According to PBEsol+U, MgCaSi2N4 (I-4) has a conduction-band effective mass of 0.37 m0.
At the Stillinger-Weber (force field) level, Zn3S2Te (I-4m2) shows a lowest optical phonon frequency at Γ (imaginary shown as negative) of 90.05 cm^-1.
According to r²SCAN+rVV10+SOC, RuMoTi2 (Fm-3m) has a N(E) within ~0.2 eV of EF of 0.920 states/eV per atom and a ⟨vF⟩ of 4.872 10⁵ m/s.
At the r²SCAN level, NaCuC2 (P4/mmm) (+1% uniaxial strain along [100], other dimensions held) (remark: doubtful) shows a static dielectric constant ε0 of 6.5.
At the HSE level, SnPt2Sc (I4/mmm) shows a calculated bandgap of 0.00 eV.
At the HSE level, Ni4Cs2Se3S (Amm2) (remark: doubtful: it relaxed to a cell whose proportions differ from the given one's by over 8%) shows a calculated lowest direct band-gap energy E_dir of 0.732 eV.
At the GGA-PBEsol level, Al4In3P4As3 (R3m) shows a lowest optical phonon frequency at Γ (imaginary shown as negative) of 29.69 cm^-1.
At the GGA-PBEsol level, RbCdIrIBr3Cl2 (P1) shows a V/N of 33.0 Å³/atom.
At the HSE level, ordered Nb0.5Ta0.5W2 (Cmmm) shows a V/N of 16.4 Å³/atom.
According to AM05, Rh3Ir (Pmmm) has a V/N of 13.5 Å³/atom.
At the HSE level, CuKF2 (I-42d) shows a calculated bandgap of 2.01 eV.
At the DFT-LDA level, ZnPb4S2Te3 (R3m) shows a formation energy from the elements of -0.24 eV atom⁻¹.
According to GGA-PBEsol, PbZnAg2S2Te2 (Fmm2) has a lowest optical phonon frequency at Γ (imaginary shown as negative) of 32.69 cm^-1.
According to r²SCAN, AuAgCa2P2 (C2/m) has an average distance between Au and its 3 nearest neighbours of 2.473 Å and an average distance between Ag and its 3 nearest neighbours of 2.482 Å.
According to MACE-MPA-0 (machine-learned potential), InFeMn2 (F-43m) (remark: not the ground state) has a lowest optical phonon frequency at Γ (imaginary shown as negative) of 151.2 cm^-1.
According to DFT-LDA, Ca2SrTe3 (P-3m1) has a hole conductivity effective mass (directional harmonic mean) of 0.299 m0, a Voigt–Reuss–Hill shear modulus of 26.04 GPa, a VRH Young's modulus of 64.99 GPa, a C11 of 75.39 GPa and a C12 of 22.30 GPa.
According to DFT-LDA, ReB2 (R-3m) (+1.6% biaxial strain in the (10-10) plane) has a N(E) within ~0.2 eV of EF of 0.299 states/eV per atom.
At the WC level, RbCsTe (F-43m) shows a V/N of 53.7 Å³/atom.
According to MVS, HfSeH2 (Pmn21) (-2% uniaxial strain along [100]) has a calculated lowest direct band-gap energy E_dir of 0.741 eV.
Experimentally, In0.8Ga0.2As (alloy, zinc blende, F-43m) has a band gap of 0.52 eV (film, 300 K, photoluminescence). According to DFT-LDA, ordered In0.8Ga0.2As (I-4) (on the lattice of In4GaP5) has a calculated lowest direct band-gap energy E_dir of 0.162 eV.
According to r²SCAN, GaPt7 (Fm-3m) (on the lattice of Rh7Ga) has an electron-phonon resistivity at 300 K of 12.9 μΩ·cm.
At the PET-OMAD-S (machine-learned potential) level, Al7Mo (P2/m) shows a lowest optical phonon frequency at Γ (imaginary shown as negative) of 101.1 cm^-1.
In experiments on Zn2GeO4 (R-3), the band gap is 4.68 eV. According to GGA-PBEsol, zinc germanate (Zn2GeO4) (I-42d) has a calculated bandgap of 1.91 eV.
At the DFT-LDA level, ZnMg4Se2Te3 (I-4m2) shows a conduction-band effective mass of 0.15 m0.
According to DFT-LDA, Al3Au2Ba (P6/mmm) has a N(E) within ~0.2 eV of EF of 0.392 states/eV per atom.
At the HISS level, InAgAuPd (I-4m2) (remark: without LO-TO splitting) shows a highest optical phonon frequency at Γ of 163 cm^-1.
At the HSEsol+SOC level, AgKO2 (C2/c) (remark: without LO-TO splitting) shows a highest optical phonon frequency at Γ of 635 cm^-1.
According to r²SCAN+D3(BJ), MoW2N6 (C222) has a conduction-band effective mass of 0.26 m0.
According to optB86b-vdW, ZnMg2O3 (P21/m) (remark: doubtful: it includes the strain energy of another functional's geometry) has a formation energy from the elements of -2.49 eV atom⁻¹.
At the GGA-PBEsol level, hcp cadmium (-2.25% uniaxial strain along [11-20], other dimensions held) (remark: without LO-TO splitting) shows a highest optical phonon frequency at Γ of 120 cm^-1.
According to GGA-PBEsol, strontium hexafluorozirconate (SrZrF6) (Cmme) (on the lattice of BaZrF6) has a lowest optical phonon frequency at Γ (imaginary shown as negative) of 67.50 cm^-1, a one-third of the trace of the high-frequency dielectric tensor of 2.472 and a long-wavelength index of refraction (isotropic average) of 1.572.
At the r²SCAN level, Ga6InAs5Sb2 (Imm2) (remark: doubtful: the gap is so narrow that the bands may be crossed or inverted) shows a calculated lowest direct band-gap energy E_dir of 0.140 eV.